Simulation summary

Compound & Symmetry & Theory & Result & lab value \\
\hline
LuZnFeO4 & P21/m & HSE06 hybrid DFT & calculated E$_{g}$ (direct) 3.90 eV; ρ$_{calc}$ 7.00 g/cm3; energy relative to competing phases 21 meV/atom & - \\
K2ZnSnSe4 & I-42m & HSE06 hybrid DFT & calculated E$_{g}$ (direct) 2.80 eV; calculated band gap in the presence of spin-orbit coupling 2.67 eV & - \\
cubic perovskite RbPaO$_{3}$ & - & HSE06 hybrid DFT & calculated E$_{g}$ (direct) 5.26 eV & - \\
KLiZnO2 & C2/m & HSE06 hybrid DFT & calculated E$_{g}$ (direct) 3.96 eV & - \\
Al$_{3}$BC$_{3}$ & P6$_{3}$cm & HSE06 hybrid DFT & calculated E$_{g}$ (direct) 3.12 eV & - \\
Cs$_{2}$SrTa$_{2}$O$_{7}$ & I4/mmm & HSE06 hybrid DFT & calculated E$_{g}$ (direct) 4.18 eV & - \\
HgIn$_{2}$SnP$_{4}$ & I$\bar{4}$2m & HSE06+D3 & calculated E$_{g}$ (direct) 1.09 eV; calculated band gap in the presence of spin-orbit coupling 1.06 eV; ρ$_{calc}$ 5.69 g/cm3; energy relative to competing phases 22 meV/atom & - \\
MoSeS & Pnma & HSE06 hybrid DFT & calculated E$_{g}$ (direct) 1.91 eV; calculated band gap in the presence of spin-orbit coupling 1.47 eV & MoSeS (P3m1): band gap = 1.96 eV (film, 1 layer, 13 K, scanning tunnelling spectroscopy) \\
monoclinic ZrMo$_{2}$O$_{8}$ & C2/c & HSE06 hybrid DFT & calculated E$_{g}$ (direct) 4.45 eV & - \\
AlSbI$_{6}$ & C2/m & HSE06 hybrid DFT & calculated E$_{g}$ (direct) 2.68 eV; calculated band gap in the presence of spin-orbit coupling 2.46 eV & - \\
Bi$_{3}$ZrGe$_{6}$O$_{18}$ & P3 & HSE06 hybrid DFT & calculated E$_{g}$ (direct) 1.16 eV & - \\
inverse spinel Mg$_{2}$SnO$_{4}$ & Imma & HSE06 hybrid DFT & calculated E$_{g}$ (direct) 4.48 eV; calculated band gap in the presence of spin-orbit coupling 4.48 eV & - \\
Ag$_{2}$ZnGeTe$_{4}$ & I$\bar{4}$ & HSE06+D3 & calculated E$_{g}$ (direct) 1.05 eV; ρ$_{calc}$ 6.17 g/cm3; energy relative to competing phases 20 meV/atom & - \\
Sr$_{2}$MnSbO$_{6}$ & I4/m & HSE06 hybrid DFT & calculated E$_{g}$ (direct) 2.78 eV & - \\
BaAl$_{2}$Te$_{4}$ & P4/nbm & HSE06 hybrid DFT & calculated E$_{g}$ (direct) 2.26 eV; calculated band gap in the presence of spin-orbit coupling 2.00 eV & - \\
BaTiGeSi$_{2}$O$_{9}$ & Ama2 & r2SCAN meta-GGA & calculated E$_{g}$ (direct) 3.68 eV & - \\